Within PBEsol+DMFT, WRuCoNi [Pmmm] (+2% (001) biaxial strain) is found to have a theoretical electronic band gap of 0.00 eV.
AlSnSbTe4 [R3m] (same cell size and shape as ScSnSbTe4) was studied in r2SCAN (remark: doubtful: the gap is so narrow that the bands may be crossed or inverted), where its theoretical electronic band gap equals 0.04 eV.
Within HSE06+D3(BJ), ordered ReS1.2Se0.8 [Cm] is found to have a theoretical electronic band gap of 0.00 eV.
Within DSH, Mg3ZnSeTe3 [Cm] (+1.5% (100) biaxial strain) is found to have a theoretical electronic band gap of 3.03 eV.
Within HSE06, Rb3TeF [Pm-3m] (+3% biaxial strain parallel to (001), zero out-of-plane strain) is found to have a theoretical electronic band gap of 2.68 eV.
Within HSEsol+SOC, Ta2Mo [Cmcm] is found to have a theoretical electronic band gap of 0.00 eV.
Within r2SCAN, Mg6Au2Pd [P-3m1] is found to have a theoretical electronic band gap of 0.00 eV.
Within HSE06, ZrTiAs2 [P63mc] is found to have a theoretical electronic band gap of 0.00 eV.
TiPdAl [P63/mmc] (+2% biaxial strain in the (0001) plane) was studied in vdW-DF3-opt1, where its theoretical electronic band gap equals 0.00 eV.
GaTaO4 [Cmmm] (under uniaxial strain of +3% in the [010] direction) was studied in DD-RSH-CAM, where its theoretical electronic band gap equals 4.66 eV. In the lab, unstrained GaTaO4 (P2/c) shows a band gap of 4.61 eV (powder, diffuse reflectance).
Na2SnO3 [C2/c] was studied in HSE06, where its theoretical electronic band gap equals 3.68 eV.
Sn5GeSi4C2 [Cm] (+2% biaxial strain parallel to (001), zero out-of-plane strain) was studied in HSE06, where its theoretical electronic band gap equals 0.00 eV.